| Compound | expt. | Method | Calculated energy gap [eV] |
|---|---|---|---|
| CdI2-type CoBr2 | CoBr2 (P-3m1): band gap = 3.0 eV (film, 1 layer, scanning tunnelling spectroscopy) | HSE06 | 3.49 |